Calculated properties

Formula  Space group  System  Method  Remark  Result  measured
rhombohedral CrIn6O12  R-3  -  GGA-PBE  -  computed band gap 0.88 eV  -
ZnO  -  -  GGA-PBEsol  without LO-TO splitting  maximum zone-center phonon frequency (no LO-TO splitting) 532 cm^-1  highest zone-centre phonon = 552 cm⁻¹ (the silent B1 mode, at 10 K, by inelastic neutron scattering, on a single crystal)
tetragonal VScSr2O6  P4/mmm  -  GGA-PBEsol  -  mean density of states in a window of roughly ±0.2 eV centred on EF 0.120 states/eV per atom  -
B2 RuTi  -  uniaxial strain ∥ [001]: +2%  SevenNet-l3i5 (machine-learned potential)  -  min. optical phonon freq. at Γ (imag. as negative) 144.6 cm^-1  -
orthorhombic AlIn2PAs2  Imm2  -  GGA-PBE  without LO-TO splitting  maximum zone-center phonon frequency (no LO-TO splitting) 365 cm^-1  -
InHf2C MAX phase  P63/mmc  +1.5% (0001) biaxial strain  PET-MAD-S 1.6 (machine-learned potential)  -  average volume per atom 17.9 Å³/atom  -
TiZr2S3Se3  -  two-dimensional structure  GGA-PBEsol  -  electron affinity χ 5.37 eV  -
tetragonal Co9NbTa2  P4/mmm  at 15 GPa  GGA-PBE  -  volume change -5.316 %  -
wurtzite InSb  P63mc  +2.4% uniaxial strain along [1-100]  GGA-PBE  -  average volume per atom 36.9 Å³/atom  unstrained InSb (F-43m): volume = 33.98 Å³/atom (diffraction)
monoclinic LuY3La2O9  Cm  (100) biaxial strain, ε∥ = -3%, ε⊥ = 0  SevenNet-0 (machine-learned potential)  -  total energy per atom referenced to zero strain 29.31 meV/atom; mean in-plane stress σ∥ (positive = tensile) -11.27 GPa  -
trigonal ZnCd5S5Se  P3m1  -  LDA  doubtful: it includes the strain energy of another functional's geometry  formation enthalpy -0.67 eV atom⁻¹  -
rhombohedral Cd3Cu2P10  R3m  uniaxial strain ∥ [1-100]: +1%  GGA-PBEsol  doubtful  electron effective mass m* 0.22 m_0  -
orthorhombic NdOCl  Cmme  -  HSE  -  computed band gap 4.61 eV  NdOCl (P4/nmm): band gap = 4.57 eV (nanostructure)
trigonal ZnMg2O3  P-3m1  -  GW (G0W0 from PBE)  -  computed min. direct gap 5.149 eV  -
tetragonal TiHfPb2O6  I4mm  -  r²SCAN  -  average volume per atom 13.3 Å³/atom  -
rhombohedral YLa  R-3m  at 4 GPa  GGA-PBE  -  mean density of states in a window of roughly ±0.2 eV centred on EF 1.140 states/eV per atom; enthalpy with the P-6m2 phase taken as zero -49.49 meV/atom  -
cubic CoVSi  F-43m  +1% (001) biaxial strain  GGA-PBEsol  doubtful  orientationally averaged electronic relative permittivity εr,∞ 27.91; zero-frequency electronic refractive index (directional average) 5.283  -
hexagonal WS2  P63/mmc  at the lattice parameters of WSe2  B3PW91  -  computed band gap 1.58 eV  unstrained WS2 (2H, P63/mmc): band gap = 1.4 eV (bulk, indirect)
GaBiO4  P3121  -  SevenNet-0 (machine-learned potential)  -  bulk modulus B 20 GPa  -
cubic Al2Rh  Fm-3m  -  GGA-PBEsol  -  mean density of states in a window of roughly ±0.2 eV centred on EF 0.476 states/eV per atom; Fermi velocity averaged over the Fermi surface 8.069 10⁵ m/s  -
monoclinic Al3In3PAs5  Cm  -  GGA-PBEsol  -  electron effective mass m* 0.06 m_0  -
half-Heusler ErNiSb  F-43m  -1.5% biaxial strain in the (001) plane  LDA  doubtful  mean density of states in a window of roughly ±0.2 eV centred on EF 3.931 states/eV per atom  -
tetragonal BiAsO4  I41/a  -  GGA-PBE  -  electron effective mass m* 0.58 m_0  -
tetragonal ZrAl2PbO6  P4/mmm  -  r²SCAN  -  average volume per atom 10.2 Å³/atom  -